Computed values

MgLaY (I4mm), shear strain of +2.25% between the [110] and [001] directions by OFR2 → mean density of states in a window of roughly ±0.4 eV centred on E_F 1.243 states/eV per atom
CaNi4SiP2 (P4/mmm) by PET-OMat-S (machine-learned potential) → cell volume per atom 13.6 Å^3/atom
Si (Ia-3), at 1.5 GPa by r²SCAN (remark: without LO-TO splitting) → ω_max(Γ) 468 cm-1; vs observed: Si (diamond cubic, Fd-3m) at ambient pressure: highest zone-centre phonon = 520 cm⁻¹ (single crystal, micro-Raman)
Sn9Si (I-4) by PBEsol → mean density of states in a window of roughly ±0.4 eV centred on E_F 0.073 states/eV per atom, Hill-averaged shear modulus G_H 24.35 GPa, Hill-averaged Young's modulus 61.86 GPa, C11 72.77 GPa, C12 28.44 GPa, C13 33.25 GPa
Zr2GaP (Cmcm) by PET-OMat-S (machine-learned potential) → cell volume per atom 19.1 Å^3/atom
CoCu8 (I4/mmm), constrained to the CoNi8 lattice by r2SCAN+rVV10 → mean density of states in a window of roughly ±0.2 eV centred on E_F 0.320 states/eV per atom, spin polarisation near the Fermi level -11.61 %, highest spin moment of any atom 1.726 Bohr magnetons
3R-MoSe2 (R3m), under uniaxial strain of -3% in the [11-20] direction by HSE06+D3 → calculated band gap 1.51 eV; vs observed: MoSe2 (3-layer polytype, R3m): optical gap = 1.4 eV (nanostructure, 2 layers, 4 K, photoluminescence)
Zr2MoAu (Fm-3m), +3% biaxial strain in the (001) plane, other dimensions held by PET-OMat-S (machine-learned potential) → energy relative to the unstrained structure 31.69 meV atom⁻¹, average in-plane stress (tensile positive) 8.250 GPa
K2ZrH6 (P-62m) by MS2 → ΔH_f -0.44 eV per atom
In3Ga2Al2As7 (I-4m2) by vdW-DF-cx (remark: doubtful: the gap is so narrow that the bands may be inverted) → conduction-band effective mass 0.03 m0
In2Al2N3Sb (Pm), +3% biaxial strain in (100), no Poisson relaxation by PET-OMat-S (machine-learned potential) (remark: without LO-TO splitting) → ω_max(Γ) 654 cm-1
NiSi2 (Fm-3m), +2.25% biaxial strain in (110), no Poisson relaxation by PBEsol → mean density of states in a window of roughly ±0.2 eV centred on E_F 0.311 states/eV per atom, Fermi velocity averaged over the Fermi surface 6.751 10⁵ m/s, energy relative to the unstrained structure 13.54 meV atom⁻¹, average in-plane stress (tensile positive) 7.091 GPa
TiRuNiZn (Pmmm) by r²SCAN → mean density of states in a window of roughly ±0.2 eV centred on E_F 0.234 states/eV per atom, Fermi velocity averaged over the Fermi surface 3.736 10⁵ m/s, unscreened plasma energy averaged over polarisation directions 2.832 eV, (ρλ)_avg over directions 29.24 10⁻¹⁶ Ω m²
Bi3O4I (P4/mmm) by HSE06 → calculated band gap 2.14 eV
Ti6SeO5 (P-62m) by vdW-DF-cx (remark: doubtful: it includes the strain energy of another functional's geometry) → mixing enthalpy with respect to P-6m2 TiO and P-6m2 TiSe 235.1 meV atom⁻¹
TiZrV2N4 (P3m1) by PBEsol → softest optical mode frequency at q = 0 (negative if unstable) 139.7 cm-1, ρ_ab (phonon-limited, 300 K) 67.44 μΩ cm, phonon resistivity ρ_ph parallel to c at room temperature 35.58 μΩ cm, e-ph coupling constant 0.827, electron mean free path (EMFP) at room temperature 2.615 nm
Bi4Se2S (R-3m), pressurized to 4.5 GPa by r2SCAN+rVV10 → mean density of states in a window of roughly ±0.2 eV centred on E_F 0.076 states/eV per atom
SrNi2Zn2 (Fmmm) by HSEsol → cell volume per atom 17.0 Å^3/atom
Hf2TaMoS4Se4 (C2/m) by r2SCAN+rVV10 (remark: not the ground state) → mean density of states in a window of roughly ±0.4 eV centred on E_F 0.229 states/eV per atom, spin polarisation near the Fermi level 28.02 %, highest spin moment of any atom 1.942 Bohr magnetons
TiCoAgCu (P4mm) by r²SCAN → ρ_0λ within the basal plane 10.68 10⁻¹⁶ Ω m², product of resistivity and electron mean free path along the c direction 11.51 10⁻¹⁶ Ω m²
Ba2LuPO6 (Fm-3m), (001)-plane biaxial strain: +0.8% by HISS+SOC → cell volume per atom 12.5 Å^3/atom
Ti2Rh4SiGe (Cmmm), (001)-plane biaxial strain: -0.75% by PET-OMat-S (machine-learned potential) → cell volume per atom 14.0 Å^3/atom
BeCdO2 (P-4m2) by N12 (remark: doubtful) → static dielectric constant ε_0 10.5
In4NP2As (R3m) by GFN1-xTB (tight binding) → softest optical mode frequency at q = 0 (negative if unstable) 19.79 cm-1